First-principles data

| compound | space group | case | functional | remark | result | experiment |
|---|---|---|---|---|---|---|
| cubic WO3 | - | - | PBEsol | doubtful | hole eff. mass (directional harmonic avg.) 1.700 m0 | - |
| Cd1 Li2 O7 Ta2 | #139 | - | r2SCAN | - | electron effective mass m* 0.70 m0 | - |
| Re1 S2 Ta1 Te2 | #156 | under biaxial strain of +1.5% in the (0001) plane | PBE+D3(BJ) | - | perpendicular strain ε_⊥ along the (0001) normal -0.530 % | - |
| Sr2MgReO6 | Fm-3m | - | PBE | - | total magnetic moment per atom 0.10 Bohr magnetons per atom | - |
| Co3NiGeSi3 | Pm | on the lattice of Pt3NiGeSi3 | PBEsol | - | average nearest-neighbor distance 2.385 Å; mean distance d_avg of the 10 nearest atoms from the Co site 2.637 Å | - |
| R-Nb2O5 | #12 | - | PBE | doubtful: the pseudopotential, basis or grid may have caused an error | longest Nb bond length in the first coordination shell 2.277 Å | - |
| thortveitite-type Lu2Si2O7 | - | - | PBE | - | hole eff. mass (directional harmonic avg.) 2.748 m0 | - |
| Mo2 Ta1 | #139 | - | PBE | - | average DOS within approximately ±0.2 eV of the Fermi level 0.431 states/eV per atom; mean magnitude of the group velocity on the Fermi surface 7.613 10⁵ m/s | - |
| TaNbO5 | Cm | - | PBE | - | formation energy per atom -2.76 eV atom⁻¹ | - |
| Fe1 O6 Pb2 Ta1 | #123 | under biaxial strain of +1.6% in the (001) plane | r2SCAN | not the ground state | total magnetic moment per atom 0.49 Bohr magnetons per atom | - |
| ZrTa3C4 | R-3m | - | PBEsol | - | average DOS within approximately ±0.2 eV of the Fermi level 0.292 states/eV per atom | - |
| Re1 S4 V1 | #164 | under biaxial strain of +1.5% in the (0001) plane | optB88-vdW | - | total magnetic moment per atom 0.11 Bohr magnetons per atom | - |
| scheelite CaWO4 | - | under biaxial strain of -2% in the (001) plane | MACE-MPA-0 (machine-learned potential) | - | energy relative to the unstrained structure 5.700 meV per atom; mean in-plane stress (negative in compression) -3.505 GPa | - |
| face-centered cubic Co | - | - | PBE | - | average DOS within approximately ±0.2 eV of the Fermi level 1.183 states/eV per atom; mean magnitude of the group velocity on the Fermi surface 3.708 10⁵ m/s; spin polarisation near the Fermi level -73.52 %; Hill-averaged shear modulus G_H 103.4 GPa; modulus of elasticity (Hill average) 267.4 GPa; elastic stiffness coefficient c11 296.4 GPa | Young's modulus 199.7 GPa (β (fcc), 298 K), C11 225 GPa (298 K); Co (P63/mmc): shear modulus 79.3 GPa |
| Ba2FeTaO6 | P4/mmm | -1.2% uniaxial strain along [100] | PBE | not the ground state | calculated electronic band gap 0.00 eV | - |
| Bi1 Na1 O6 Ti2 | #146 | external pressure of 4 GPa | LDA | - | atomic volume 11.0 Å3/atom | - |
| C1 Hf1 N1 Ti1 | #160 | - | PBE | - | atomic volume 11.1 Å3/atom | - |
| CuAu-ordered GaP0.5As0.5 | - | - | r2SCAN | - | bulk modulus 84 GPa | - |
| PHF2 | P212121 | +1% biaxial strain in the (001) plane | PET-MAD-S 1.6+D3(BJ) (machine-learned potential) | - | atomic volume 13.3 Å3/atom | - |
| Al1 O7 Sc1 Si2 | #5 | under biaxial strain of -0.75% in the (100) plane | SevenNet-l3i5 (machine-learned potential) | - | energy relative to the unstrained structure 0.916 meV per atom; mean in-plane stress (negative in compression) -1.829 GPa | - |
| cubic BaSnO3 | #221 | - | RPBE | - | calculated smallest direct gap 0.934 eV | smallest direct gap 3.5 eV (single crystal, onset of direct absorption, approximate, ellipsometry) |
| half-Heusler MgNiBi | #216 | - | PET-OMat-S (machine-learned potential) | - | atomic volume 20.4 Å3/atom | - |
| ordered In0.5Ga0.5N | #160 | (0001) in-plane biaxial strain of -3.6%, no out-of-plane cell relaxation | GW (G₀W₀@PBEsol) | - | calculated electronic band gap 0.86 eV | In0.5Ga0.5N (alloy, wurtzite, P63mc): band gap 1.75 eV (film, 295 K, optical absorption) |
| Eu2 Ge2 Rh1 Ru1 | #26 | - | PBE+U | - | formation energy per atom -0.50 eV atom⁻¹ | - |
| Ni6 S2 Sb1 | #107 | - | PET-OMat-S (machine-learned potential) | - | atomic volume 13.4 Å3/atom | - |
| Ru1 S2 | #58 | - | PBE+D3(BJ) | - | E − E_pyrite 44.34 meV per atom | - |
| rock-salt InN | Fm-3m | - | PBE | - | atomic volume 13.0 Å3/atom | InN (P63mc): volume 15.39 Å³/atom (diffraction) |
| Al1 In1 S3 | #12 | - | mBJ | - | calculated smallest direct gap 2.151 eV | - |
| GaAlO3 | R32 | -2% biaxial strain in the (0001) plane | MACE-MPA-0 (machine-learned potential) | - | atomic volume 9.1 Å3/atom | - |
| Mg2 O4 Si1 | #55 | - | SevenNet-l3i5 (machine-learned potential) | - | energy relative to the Pnma phase 167.5 meV per atom | - |
| ordered W0.25Mo0.75O3 | - | sheet, ε_biax = -1% in plane | PBE | - | hole eff. mass (directional harmonic avg.) 1.231 m0; energy relative to the unstrained structure 1.172 meV per atom; average in-plane stress (tensile positive) -1.737 N/m | - |
| CaMg2Sb2 | P-3m1 | -1.2% uniaxial strain along [1-100] | PBEsol | - | hole eff. mass (directional harmonic avg.) 0.208 m0; energy relative to the unstrained structure 0.856 meV per atom; uniaxial normal stress (compression negative) -0.825 GPa | - |